Q: What does r2SCAN+rVV10 give for Ba5Nb3O12F (P63/m)?
A: The bulk modulus is 63 GPa.

Task: estimate the HSE06, as a correction to r2SCAN+rVV10 result for the (001) surface of AgIn3As2Se2 (P-4m2).
Answer: ionisation energy by HSE06 5.49 eV and electron affinity by HSE06 at the most stable face 4.88 eV

Task: estimate the r2SCAN+rVV10 result for V_Te[0] in tetragonal Al2Se4Te (I4/m, tetragonal) (Te-rich limit).
Answer: defect formation energy 1.61 eV

Task: estimate the r²SCAN result for the (110) surface of Co3CdN (Pm-3m).
Answer: surface energy 1.72 J/m²

Q: What does r2SCAN+U give for monoclinic O3V2?
A: The volume is 10.1 Å³ per atom.
As measured, it has a volume of 10.01 Å³/atom (diffraction).

Task: estimate the r2SCAN+rVV10 result for rhombohedral ordered GaSb0.5P0.5 (R3m, rhombohedral).
Answer: mean surface energy of the equilibrium shape 0.70 J/m², share of the equilibrium shape on its main form of face 46 %, flatness of the equilibrium shape 1, elongation of the equilibrium shape 1.12, sphericity of the equilibrium shape 0.93 and formation energy of a 5 nm particle -0.135 eV per atom

Task: estimate the r²SCAN result for monoclinic Ag2HgS3SiTe (Cm, monoclinic) (element: S).
Answer: mean screening shift of S 2p3/2 0.42 eV

Q: What does r²SCAN give for the (112) orthorhombic Al2Hf3Pd3 surface (Cmcm, orthorhombic)?
A: The surface energy is 1.72 J/m².

Task: estimate the r2SCAN+rVV10 result for the (0001) rhombohedral InPb6Te8 surface (R-3, rhombohedral).
Answer: surface energy 0.20 J/m²

Q: What does HSE06 with spin-orbit coupling give for monoclinic AsS2Sb2 (C2/m, monoclinic)?
A: The calculated band gap is 0.59 eV.

Task: estimate the a learned potential, on slabs that it relaxed and DFT didn't result for Ta4GaC3 (P63/mmc).
Answer: mean surface energy of the equilibrium shape, from slabs that a learned potential relaxed and DFT didn't 2.74 J/m², share of the equilibrium shape on its main form of face, from slabs that a learned potential relaxed and DFT didn't 41 %, flatness of the equilibrium shape, from slabs that a learned potential relaxed and DFT didn't 1, elongation of the equilibrium shape, from slabs that a learned potential relaxed and DFT didn't 1.07 and sphericity of the equilibrium shape, from slabs that a learned potential relaxed and DFT didn't 0.93

Task: estimate the HSE06+D3 result for chalcopyrite MgSiAs2 (I-42d).
Answer: calculated least direct gap 1.68 eV, density 3.74 g/cm³ and energy above competing phases -5 meV/atom
When MgSiAs2 (I-42d) is measured, the optical gap is 1.83 eV (at an unstated temperature).

Q: What does r2SCAN+rVV10 give for the (116) tetragonal As4CdSn2Zn surface (I-4, tetragonal)?
A: The surface energy is 0.80 J/m².

Q: What does r2SCAN+U with 0 eV on V give for the (010) surface of VO (Pmmn) (on: cation, u: V 0)?
A: The adsorption energy of H on a metal or metalloid ion is -0.06 eV, the adsorption energy of OH on a metal or metalloid ion is -1.28 eV and the adsorption energy of H on a metal or metalloid ion less that of OH is 1.22 eV.

Task: estimate the r²SCAN result for NiPdGe (P4/nmm).
Answer: shear modulus 58 GPa and Young's modulus 156 GPa

Task: estimate the r²SCAN result for monoclinic Ga5Ti6V (P2/m, monoclinic).
Answer: volume 15.6 Å³ per atom